| Crystal | Symmetry | Case | Theory | Volume [Å³ per atom] | experimental value |
|---|---|---|---|---|---|
| tetragonal perovskite TiBaO₃ | - | under biaxial strain of -2.4% in the (110) plane | r²SCAN | 13 | unstrained TiBaO3 (P4mm): volume = 12.81 Å³/atom (298 K, diffraction) |
| AlZr₂ | #140 | - | HSE06 | 21 | - |
| Ir₄TiHf₃ | #44 | - | PET-OMat-S (machine-learned potential) | 17 | - |
| AuK₂Sb | #63 | - | PBEsol+D3(BJ) | 30 | - |
| SrMg2N2 | P-3m1 | +2% biaxial strain in the (0001) plane | vdW-DF | 16 | - |
| RbSbCl3F | P1 | - | HSE06 | 33 | - |
| L12 GaFe₃ | #221 | - | PBEsol | 12 | volume = 12.67 Å³/atom (diffraction) |
| SnAlNb₄C₂ | #187 | - | PBEsol | 15 | - |